With DFT-PBE, we obtain for La2Sc3Ta4N11 [C2/m] (no spin) a volume per atom of 12.3 Å3/atom.
With DFT-r2SCAN, we obtain for ordered NiSe<sub>0.5</sub>S<sub>0.5</sub> [P-6m2] a volume per atom of 15.1 Å3/atom.
Calculations on Ga<sub>2</sub>PtLi [Fm-3m] with DFT-PBE yield a volume per atom of 14.7 Å3/atom. In the lab, it shows a volume of 13.87 Å³/atom (diffraction).
Calculations on LaNiO3 [C2/m] with r2SCAN+rVV10 yield a volume per atom of 11.9 Å3/atom. Measurements on LaNiO3 (R-3c) find a volume of 11.25 Å³/atom (diffraction).
Calculations on SrTiB<sub>2</sub>O<sub>6</sub> [P6<sub>3</sub>/m] with DFT-r2SCAN yield a volume per atom of 11.3 Å3/atom.
With DFT-r2SCAN, we obtain for CaGa4N4 [R-3m] a volume per atom of 12.4 Å3/atom.
With DFT-PBE, we obtain for Nb<sub>2</sub>TaS<sub>6</sub> [P-31m] a volume per atom of 22.2 Å3/atom.
Calculations on RbTlSe [C2/m] with r2SCAN+rVV10 yield a volume per atom of 34.3 Å3/atom.